Simulation summary

compound & space group & case & theory & remark & result & measured \\
\hline
GaAlN2 & P3m1 & neutral missing gallium atom (V_Ga), vs. pure elements, 36 atoms/cell & DFT-LDA & doubtful: it includes the strain energy of another functional's geometry & E_f 7.9 eV & - \\
Sc2GeSiO7 & Cm & - & DFT (PBEsol) & doubtful & directionally averaged hole effective mass (harmonic mean) 2.843 mₑ & - \\
Pb5SSe2Te2 & R3m & - & PW91 & - & computed band gap 0.5 eV & - \\
VMn2AlO6 & R3 & - & PET-OMat-S (machine-learned potential) & not the ground state & bulk modulus K 158 GPa & - \\
4H-cadmium iodide & - & isolated sheet, 3 layers thick & HSE06@PBE & - & computed band gap 3.1 eV & CdI2 (P63mc): band gap 3.2 eV (an indirect gap, at an unstated temperature, by optical absorption, on a single crystal) \\
Ta4Nb4C7P & Imm2 & - & DFT (PBE) & - & volume per atom 12 Å3/atom & - \\
CaF2-type nickel disilicide & - & (1 1 1) face, t_film = 6.3 Å & LDA (VWN) & doubtful: it includes the strain energy of another functional's geometry & surface energy 1.3 J/m² & - \\
SnSSe & - & sheet & DFT (PBE) & - & a-axis lattice constant 3.789 Å; b-axis lattice constant 6.545 Å; thickness excluding van der Waals radii 3.254 Å & - \\
Zn5S4Se & Cm & - & DFT (PBEsol) & - & ΔHf -0.8 eV per atom & - \\
RhPt & P4/mmm & (101) surface, 11.3 Å film & DFT (PBE) & - & work function 5.4 eV & - \\
ZrNb3C4 & R-3m & hafnium replacing niobium (Hf_Nb) (site 2 of 2), on 1 of 12 sublattice sites & WC & doubtful: it includes the strain energy of another functional's geometry & energy of substitution -0.9 eV & - \\
silica & Cc & (0 1 0) face, t_film = 8.8 Å & PBE0@PBE & - & computed band gap 4.3 eV & bulk SiO2 (quartz, P3121): band gap 9.0 eV (approximate) \\
TiCo3Al2 & Pmma & - & r2SCAN meta-GGA & - & magnetic moment 0.2 Bohr magnetons per atom & - \\
HZO & P21/c & - & DFT (PBEsol) & - & computed band gap 3.7 eV & - \\
HfTiN2 & P-3m1 & (10-10) face, t_film = 5.3 Å & DFT (PBEsol) & - & mean nearest-neighbour distance 2.078 Å; vertical distance between the film's topmost and bottommost nuclei 3.814 Å; smallest interatomic separation 2.039 Å & - \\
Si3As4 & P-43m & neutral missing silicon atom (V_Si), 28-atom supercell, Si-rich conditions & PET-OMAD-S (machine-learned potential) & - & E_f 0.9 eV & - \\
ScAlN2 & R-3m & - & DFT (PBE) & - & volume per atom 10 Å3/atom & - \\
Ba3P4 & Fdd2 & (0 1 0) face, t_film = 4.6 Å & DFT (PBE) & - & surface energy 0.4 J/m² & - \\
lithium tantalate & Cmcm & (0 1 0) face, t_film = 7.5 Å & DFT (PBE) & - & work function 5.0 eV & - \\
quaternary Heusler VFeCoAl & F-43m & (110) surface, 4.0 Å film & DFT (PBEsol) & - & computed band gap 0.0 eV & - \\
SnGe2Te3 & Cm & - & HSE06 hybrid DFT & - & computed minimum vertical band gap 0.732 eV & - \\
GaAlO3 & R32 & neutral antisite aluminum on the gallium sublattice (Al_Ga), 40-atom supercell & HSE06 hybrid DFT & - & computed largest gap near EF 6.026 eV; computed E_LUMO − E_HOMO 6.026 eV & GaAlO3 (alloy, R-3c): band gap 6.45 eV (film, XPS energy-loss onset) \\
Na4SbVAs4 & I222 & (0 1 0) face, t_film = 10.5 Å & PET-MAD-S 1.6 (machine-learned potential) & - & surface energy 0.4 J/m² & - \\
PbSiGe2 & P3m1 & neutral missing lead atom (V_Pb) (next to 4 Ge), vs. pure elements, 32 atoms/cell & LAK & doubtful: it includes the strain energy of another functional's geometry & E_f 0.4 eV & - \\